Calculated properties

MACE-MPA-0 (machine-learned potential) predicts that Y$_3$Ag$_8$ intermetallic (space group C2/m, No. 12) has an average volume per atom of 21 Å³/atom.
DFT-r2SCAN gives barium lead strontium oxide (BaPb$_2$SrO$_4$) (space group Cmmm, No. 65) an average volume per atom of 18 Å³/atom.
r2SCAN+rVV10 gives HfCo2BSi (space group I4mm) an average volume per atom of 11 Å³/atom.
DFT-r2SCAN gives double perovskite Ba$_2$YNbO$_6$ an average volume per atom of 15 Å³/atom. When it is measured, the volume is 14.99 Å³/atom (diffraction).
SevenNet-l3i5 (machine-learned potential) predicts that Ti$_3$Co$_2$Cu$_3$ intermetallic (space group P$\bar{6}$2m, No. 189) (remark: doubtful: it relaxed to a cell whose proportions differ from the given one's by over 8%) has an average volume per atom of 14 Å³/atom.
DFT-PBEsol predicts that La2Cu2O5 (space group C2/m) has an average volume per atom of 14 Å³/atom. Measurements on La2Cu2O5 (Pbam) find a volume of 12.44 Å³/atom (10 K, diffraction).
DFT-r2SCAN gives La3NiCu3 (space group C2/m) an average volume per atom of 23 Å³/atom.
DFT-PBEsol gives Al3BNP3 (space group P1) (remark: doubtful: it relaxed to a cell whose proportions differ from the given one's by over 8%) an average volume per atom of 15 Å³/atom.
HISS predicts that Ti$_4$PbSiN$_2$ (space group P2/m, No. 10) has an average volume per atom of 13 Å³/atom.
MACE-MPA-0 (machine-learned potential) gives potassium vanadium nitride (KVN$_2$) (space group I4$_1$/amd, No. 141) an average volume per atom of 18 Å³/atom.
MACE-MPA-0 (machine-learned potential) gives MnFe6Ge6 (space group P6/mmm) an average volume per atom of 13 Å³/atom.
DFT-r2SCAN predicts that L12 AgCu3 (space group Pm-3m) has an average volume per atom of 13 Å³/atom.
DFT-r2SCAN predicts that Y$_4$Ni$_6$TlInGe$_8$ (space group I$\bar{4}$2m, No. 121) has an average volume per atom of 17 Å³/atom.
SevenNet-0 (machine-learned potential) gives Ti$_3$Co$_5$Al$_2$ intermetallic (space group P4/mmm, No. 123) an average volume per atom of 13 Å³/atom.
DFT-PBEsol gives tantalum niobium platinum silicide (Ta$_3$NbPt$_4$Si$_4$) (space group Pm, No. 6) an average volume per atom of 15 Å³/atom.
DFT-r2SCAN predicts that CaPtGeSi$_2$ (space group I4mm, No. 107) has an average volume per atom of 18 Å³/atom.
DFT-HSE06 predicts that Zn4Ge4TeSe3 (space group P3m1) (remark: doubtful: this method may have relaxed the cell to another structure than the given one) has an average volume per atom of 24 Å³/atom.
DFT-PBEsol predicts that Ba2InGaO5 (space group Cm) has an average volume per atom of 16 Å³/atom.
DFT-PBEsol gives vanadium copper telluride (V$_4$CuTe$_8$) (space group F$\bar{4}$3m, No. 216) an average volume per atom of 24 Å³/atom.
DFT-PBEsol gives A15 Nb3Pt (space group Pm-3n) an average volume per atom of 17 Å³/atom. When Nb3Pt (Pm-3n) is measured, the volume is 16.96 Å³/atom (diffraction).
DFT-PBEsol gives NbMnRuGa intermetallic (space group F$\bar{4}$3m, No. 216) an average volume per atom of 14 Å³/atom.
DFT-PBEsol predicts that CrZn$_3$Ir$_5$ intermetallic (space group Imm2, No. 44) has an average volume per atom of 13 Å³/atom.
mBEEF predicts that Rb3K2LiBi2 (space group R-3m) has an average volume per atom of 42 Å³/atom.
DFT-r2SCAN gives NiPtBi$_2$ intermetallic (space group P$\bar{3}$m1, No. 164) an average volume per atom of 21 Å³/atom.
DFT-PBEsol predicts that actinium thallium selenide (AcTlSe$_2$) (space group R$\bar{3}$m, No. 166) has an average volume per atom of 33 Å³/atom.
PET-OMat-S (machine-learned potential) predicts that TaRu$_2$Fe intermetallic (space group Fm$\bar{3}$m, No. 225) has an average volume per atom of 15 Å³/atom.
SevenNet-0 (machine-learned potential) predicts that HfPdNi intermetallic (space group I4mm, No. 107) has an average volume per atom of 16 Å³/atom.
Stillinger-Weber (force field) predicts that Hg2ZnSe3 (space group P3m1) has an average volume per atom of 26 Å³/atom.
DFT-r2SCAN gives LiSr$_4$Ta$_2$NbO$_{12}$ (space group I4/mmm, No. 139) an average volume per atom of 13 Å³/atom.
DFT-PBEsol predicts that RuIrCu intermetallic (space group P4/nmm, No. 129) has an average volume per atom of 13 Å³/atom.
r2SCAN+D3(BJ) predicts that LuCl$_2$Br (space group C2/m, No. 12) has an average volume per atom of 30 Å³/atom.
DFT-PBEsol predicts that Ti$_4$Co$_{16}$Cu$_3$Ni intermetallic (space group P$\bar{4}$3m, No. 215) has an average volume per atom of 11 Å³/atom.